At the DFT-r2SCAN level, Mn3O4 (Pbam) shows a formation energy of -2.00 eV/atom. In the lab, Mn3O4 (I41/amd) shows a formation enthalpy of -1380 kJ/mol (298 K, thermochemical tables).